First-principles data

According to r2SCAN, Nd2O7Si2 (#14) has a shear modulus μ of 51.5 GPa, a Young modulus of 134 GPa, a Poisson ratio of 0.30, a mass density of 5.55 g/cm^3, a bulk modulus of elasticity of 107 GPa and an elastic anisotropy index Aᵁ of 1.9. Measurements on Nd2O7Si2 (P21/c) find a density of 5.04 g/cm³ (type G (pseudo-orthorhombic, P21/n), powder, X-ray density). Measurements on Nd2O7Si2 (type A, P41) find a Young's modulus of 153 GPa (ceramic, 300 K, nanoindentation).
According to r2SCAN, Ag5MgZn (#123) has a shear modulus μ of 20.0 GPa, a Young modulus of 55.6 GPa, a Poisson ratio of 0.39, a mass density of 8.34 g/cm^3, a bulk modulus of elasticity of 84.7 GPa and an elastic anisotropy index Aᵁ of 1.1.
According to r2SCAN+rVV10, C5H8NO8PSr2 (#2) has a shear modulus μ of 18.4 GPa, a Young modulus of 45.8 GPa, a Poisson ratio of 0.24, a mass density of 2.61 g/cm^3, a bulk modulus of elasticity of 21.4 GPa and an elastic anisotropy index Aᵁ of 3.5.
According to r2SCAN+rVV10, GeLa4S3 (#139) has a shear modulus μ of 44.6 GPa, a Young modulus of 112 GPa, a Poisson ratio of 0.26, a mass density of 5.64 g/cm^3, a bulk modulus of elasticity of 77.8 GPa and an elastic anisotropy index Aᵁ of 1.4.
At the r2SCAN level, rhombohedral Fe17Y2 (#166) shows a shear modulus μ of 72.9 GPa, a Young modulus of 186 GPa, a Poisson ratio of 0.28, a mass density of 7.16 g/cm^3, a bulk modulus of elasticity of 138 GPa and an elastic anisotropy index Aᵁ of 0.02. As measured, Fe17Y2 (Th2Ni17 type, P63/mmc) has a density of 7.267 g/cm³ (X-ray density).
At the r2SCAN level, cubic InN shows a shear modulus μ of 54.8 GPa, a Young modulus of 145 GPa, a Poisson ratio of 0.33, a mass density of 6.85 g/cm^3, a bulk modulus of elasticity of 139 GPa and an elastic anisotropy index Aᵁ of 1.5. Measurements on it find a density of 6.97 g/cm³ (cubic, X-ray). Measurements on InN (wurtzite, P63mc) find a bulk modulus of 139 GPa (from measured elastic constants).
According to r2SCAN+rVV10, C23H27BrO4 (#1) has a shear modulus μ of 5.5 GPa, a Young modulus of 14.2 GPa, a Poisson ratio of 0.29, a mass density of 1.46 g/cm^3, a bulk modulus of elasticity of 10.8 GPa and an elastic anisotropy index Aᵁ of 2.5.
At the r2SCAN+rVV10 level, CdCsPrSe3 (#63) shows a shear modulus μ of 15.7 GPa, a Young modulus of 38.9 GPa, a Poisson ratio of 0.24, a mass density of 5.26 g/cm^3, a bulk modulus of elasticity of 23.4 GPa and an elastic anisotropy index Aᵁ of 1.5. As measured, it has a density of 5.318 g/cm³ (orthorhombic, 153 K, calculated from X-ray cell).
At the r2SCAN level, Nb2O9Sr3Zn (#164) shows a shear modulus μ of 66.5 GPa, a Young modulus of 175 GPa, a Poisson ratio of 0.31, a mass density of 5.63 g/cm^3, a bulk modulus of elasticity of 157 GPa and an elastic anisotropy index Aᵁ of 0.43. Measurements on Nb2O9Sr3Zn (P-3m1) find a density of 5.667 g/cm³ (1:2 ordered hexagonal perovskite, theoretical density from lattice parameters).
At the r2SCAN level, AlPd2Zn (#225) shows a shear modulus μ of 42.6 GPa, a Young modulus of 118 GPa, a Poisson ratio of 0.38, a mass density of 9.02 g/cm^3, a bulk modulus of elasticity of 167 GPa and an elastic anisotropy index Aᵁ of 5.3.
At the r2SCAN level, Ag2S6Sc2Zr (#162) shows a shear modulus μ of 20.8 GPa, a Young modulus of 56.4 GPa, a Poisson ratio of 0.36, a mass density of 4.31 g/cm^3, a bulk modulus of elasticity of 64.7 GPa and an elastic anisotropy index Aᵁ of 5.5.
According to r2SCAN, Rh4Sr3Zn2 (#12) has a shear modulus μ of 28.8 GPa, a Young modulus of 76.5 GPa, a Poisson ratio of 0.33, a mass density of 6.71 g/cm^3, a bulk modulus of elasticity of 72.6 GPa and an elastic anisotropy index Aᵁ of 1.1.
According to r2SCAN, MnNb2Si3 (#194) has a shear modulus μ of 130 GPa, a Young modulus of 324 GPa, a Poisson ratio of 0.24, a mass density of 6.72 g/cm^3, a bulk modulus of elasticity of 211 GPa and an elastic anisotropy index Aᵁ of 0.11.
At the r2SCAN level, CuO8P2Sr2 (#12) shows a shear modulus μ of 31.2 GPa, a Young modulus of 82.1 GPa, a Poisson ratio of 0.31, a mass density of 3.85 g/cm^3, a bulk modulus of elasticity of 71.6 GPa and an elastic anisotropy index Aᵁ of 1.7.
At the r2SCAN+rVV10 level, CsCu2NbTe4 (#33) shows a shear modulus μ of 12.3 GPa, a Young modulus of 30.7 GPa, a Poisson ratio of 0.25, a mass density of 5.65 g/cm^3, a bulk modulus of elasticity of 19.5 GPa and an elastic anisotropy index Aᵁ of 1.6.
According to r2SCAN, La2NiRu2 (Immm) has a shear modulus μ of 24.2 GPa, a Young modulus of 67.4 GPa, a Poisson ratio of 0.39, a mass density of 8.50 g/cm^3, a bulk modulus of elasticity of 99.9 GPa and an elastic anisotropy index Aᵁ of 1.7.
At the r2SCAN level, NiSr (#63) shows a shear modulus μ of 17.4 GPa, a Young modulus of 44.5 GPa, a Poisson ratio of 0.28, a mass density of 4.71 g/cm^3, a bulk modulus of elasticity of 30.4 GPa and an elastic anisotropy index Aᵁ of 2.1.
According to r2SCAN, F4PdSr (#140) has a shear modulus μ of 24.1 GPa, a Young modulus of 65.1 GPa, a Poisson ratio of 0.35, a mass density of 4.95 g/cm^3, a bulk modulus of elasticity of 72.8 GPa and an elastic anisotropy index Aᵁ of 0.60. Experimentally, it has a density of 4.97 g/cm³ (KBrF4 type, pycnometry).
At the r2SCAN level, CrW5 (#65) shows a shear modulus μ of 153 GPa, a Young modulus of 395 GPa, a Poisson ratio of 0.29, a mass density of 17.6 g/cm^3, a bulk modulus of elasticity of 309 GPa and an elastic anisotropy index Aᵁ of 0.04.
At the r2SCAN level, Ti4Nb3Sn (P4/mmm) shows a shear modulus μ of 44.2 GPa, a Young modulus of 119 GPa, a Poisson ratio of 0.34, a mass density of 6.84 g/cm^3, a bulk modulus of elasticity of 125 GPa and an elastic anisotropy index Aᵁ of 0.66.
According to r2SCAN, BiGaPd6 (#123) has a shear modulus μ of 48.5 GPa, a Young modulus of 132 GPa, a Poisson ratio of 0.36, a mass density of 12 g/cm^3, a bulk modulus of elasticity of 159 GPa and an elastic anisotropy index Aᵁ of 0.46.
According to r2SCAN, Hf2Pd9Cu (P4/mmm) has a shear modulus μ of 67.9 GPa, a Young modulus of 181 GPa, a Poisson ratio of 0.33, a mass density of 12.5 g/cm^3, a bulk modulus of elasticity of 182 GPa and an elastic anisotropy index Aᵁ of 1.1.
According to r2SCAN, Ca2AlSbO6 (P21/c) has a shear modulus μ of 106 GPa, a Young modulus of 267 GPa, a Poisson ratio of 0.26, a mass density of 4.90 g/cm^3, a bulk modulus of elasticity of 183 GPa and an elastic anisotropy index Aᵁ of 0.14.
At the r2SCAN+rVV10 level, BaBiSbZn (#139) shows a shear modulus μ of 25.2 GPa, a Young modulus of 62.8 GPa, a Poisson ratio of 0.25, a mass density of 7.20 g/cm^3, a bulk modulus of elasticity of 39.9 GPa and an elastic anisotropy index Aᵁ of 0.38.